HfZr2Ru4Ge2Si2 [Immm]
functional: HISS
density of states within about 0.4 eV of the Fermi level: 0.361 states/eV per atom

LiMgLa2Rh2Si4 [C222]
functional: PET-OMat-S (machine-learned potential)
energy of formation: -0.7 eV/atom

Cs2Sr2PAs [P4mm]
functional: DFT (PBEsol)
volume: 39 Å³/atom

ordered Cd0.25Zn0.75Se [I-42m]
functional: HSE06 hybrid DFT
computed smallest direct gap: 2.064 eV
experiment: Cd0.25Zn0.75Se (alloy, F-43m): band gap 2.46 eV (film, 15 K, photoluminescence)

lanthanum lithium aluminum germanide La2Li3AlGe4 [P-4m2]
functional: DFT (PBEsol)
volume: 19 Å³/atom

cesium scandium bromide Cs2ScBr5 [P4/mmm]
functional: PET-OMAD-S (machine-learned potential)
elastic constant C44: 4.65 GPa
Poisson's ratio (Hill average): 0.272
longitudinal speed of sound in a polycrystal: 2.231 km/s
transverse speed of sound in a polycrystal: 1.249 km/s
elastic Debye temperature: 122.2 K

palladium tin phosphide PdSn3P4 [Pmm2]
functional: HSE06 hybrid DFT
remark: doubtful: it includes the strain energy of another functional's geometry
energy relative to the I-42m order: 69.89 meV/atom

silver zinc gallium oxide AgZn2GaO4 [Ama2]
functional: DFT (PBEsol)
remark: doubtful: it relaxed to a cell whose proportions differ from the given one's by over 8%
energy relative to the I-42m order: 41.00 meV/atom

Nb-Pt compound NbPt [Pmma]
functional: r2SCAN meta-GGA
bulk modulus: 248 GPa

Zr-Ag-Au compound Zr6AgAu [Pm-3]
functional: PET-MAD-S 1.6 (machine-learned potential)
energy of formation: -0.2 eV/atom

cerium iron nickel nitride Ce2FeNiN [P4/mmm]
functional: MACE-MPA-0 (machine-learned potential)
elastic constant C44: 9.26 GPa
Poisson's ratio (Hill average): 0.377

LiAgAl2Se4 [I-42m]
functional: DFT-LDA
remark: doubtful
hole mass (harmonic mean over directions): 0.849 m_e

potassium calcium niobium oxide KCaNb2O6 [Cmmm], under +1.5% shear between [010] and [001]
functional: r2SCAN meta-GGA
density of states within about 0.2 eV of the Fermi level: 0.183 states/eV per atom
energy relative to the unstrained cell: 0.765 meV/atom
shear stress: 1.209 GPa

magnesium lead molybdenum oxide MgPbMo2O8 [I-4]
functional: DFT (PBEsol)
mean electron mass: 1.33 m_e

YAlB2O6 [R-3]
functional: r2SCAN meta-GGA
mean electron mass: 1.47 m_e

copper iron fluoride CuFeF4 [Pbcn]
functional: PBE+U
volume: 12 Å³/atom